DFT results

CoNiCu in P4/nmm | PBEsol | V/N: 10.7 Å³/atom
In2Al3P5 in R3m, biaxially strained by -0.75% in the (10-10) plane | PBEsol | V/N: 22.1 Å³/atom
Fe2Pd9Cu in P4/mmm | PBEsol | V/N: 14.0 Å³/atom
TiNi in P4/nmm | r2SCAN+rVV10 | V/N: 13.3 Å³/atom [measured: TiNi (P21/m): volume = 13.69 Å³/atom (diffraction)]
Pt2Ge3Si in Aem2 | PBEsol | V/N: 16.9 Å³/atom
C7Cl5N in Pc | rVV10 | V/N: 17.8 Å³/atom
NbTe4 in P4/mcc, biaxially strained by +1.5% in the (100) plane | PBEsol | V/N: 29.3 Å³/atom [measured: unstrained NbTe4 (P4/mcc): volume = 28.88 Å³/atom (diffraction)]
Ti3VC2P2 in P-3m1 | MACE-MPA-0 (machine-learned potential) | V/N: 12.1 Å³/atom
Xe in Fmmm | r2SCAN+D3(BJ) | V/N: 68.2 Å³/atom
NbRh in Pmma | PBEsol | V/N: 15.3 Å³/atom [measured: NbRh (P4/mmm): volume = 15.38 Å³/atom (diffraction)]
orthorhombic AgCNS in Pnnm, +1% biaxial strain in the (001) plane | PET-OMat-S (machine-learned potential) | V/N: 22.1 Å³/atom [measured: unstrained AgCNS (Pnnm): volume = 20.16 Å³/atom (diffraction)]
Ta3Hf4 in I4/mmm | r²SCAN | V/N: 20.4 Å³/atom
Y2BiTe in R-3m | r²SCAN | V/N: 30.5 Å³/atom
Re4S5Se2Te in P3m1 | rev-vdW-DF2 | V/N: 19.1 Å³/atom
Ta7W in Cmmm, +2% uniaxial deformation along [100] | r²SCAN | V/N: 17.9 Å³/atom
Ca2ScNbO6 in Fm-3m | PBEsol | V/N: 12.7 Å³/atom
Ni4Au3In3 in P2/m | PBEsol | V/N: 16.4 Å³/atom
Pt5Cu7 in Cm | EAM (force field) | V/N: 12.6 Å³/atom
Br in Cmce | LDA | V/N: 27.5 Å³/atom [measured: volume = 32.57 Å³/atom (123 K, diffraction)]
InSiGe2C3N in Pm | r²SCAN | V/N: 12.3 Å³/atom
COS in R3m, under an applied pressure of 8 GPa | LDA | V/N: 13.4 Å³/atom
AgGa6Sn in Cmmm, chemically ordered, P4/mmm | PBEsol | V/N: 18.7 Å³/atom
Nb7Ni6 mu phase, -1% uniaxial deformation along [1-100] | PBEsol | V/N: 14.0 Å³/atom
TiTa2SiC4 in R3m | r²SCAN | V/N: 10.3 Å³/atom